Calculated properties

Formula & Symmetry & Case & Functional & Remark & Result & measured \\
\hline
SrMg2Rh & R3m, rhombohedral & magnesium-site cadmium (Cd_Mg) (site 1 of 2), sublattice concentration 1/16 & HSE & - & substitution energy E_sub -0.2 eV & - \\
gamma-Sr2GeSe4 & - & - & HSE & - & calculated largest eigenvalue gap in the neighborhood of the Fermi level 2.789 eV; calculated energy gap between occupied and unoccupied states 2.789 eV & band gap 2.0 eV (optical) \\
CsBeCl3 & C2/m & (110) surface, 14.0 Å film & HSE12 & - & calculated bandgap 6.9 eV & - \\
FeGe2 & - & (100) film, ~9 Å thick & r²SCAN & - & calculated bandgap 0.0 eV & - \\
MgInBr3 & Pnma, orthorhombic & (001) slab, film thickness 22.7 Å & GGA-PBEsol & - & electron affinity χ 3.8 eV & - \\
Zr2Nb2C3 & C2/m, monoclinic & - & MS-PBEl & - & calculated bandgap 0.0 eV & - \\
Sc2Ni6Si & P-3m1, trigonal & (0001) slab, film thickness 10.6 Å & SG4 & doubtful: it includes the strain energy of another functional's geometry & surface energy γ 1.8 J/m^2 & - \\
CrSiTe3 & R-3 & sheet, 1 layer & rev-vdW-DF2 & - & net spin moment 0.6 μB per atom & - \\
chalcopyrite CuInS2 & I-42d & Ru substituting for In, 1 in 8 & PBEsol+DMFT & - & long-time d-shell moment in the paramagnet (maximum over sites) 0.595 μ_B; instantaneous d-shell moment (maximum over sites) 1.569 μ_B & - \\
Sc2VAlO6 & R3 & - & MN12-SX & - & calculated energy gap between occupied and unoccupied states 3.468 eV; highest spin magnetic moment among all atomic sites 1.838 μ_B & - \\
Ge6SSe4Te & P1, triclinic & tellurium-site iodine (I_Te), sublattice concentration 1/4 & GGA-PBEsol & - & calculated energy gap between occupied and unoccupied states 0.000 eV & - \\
cubic diamond (C) & - & (111) slab, d_slab = 6.2 Å, hydrogen termination & PBEsol+D3(BJ) & - & ionization potential (IP) 3.7 eV & - \\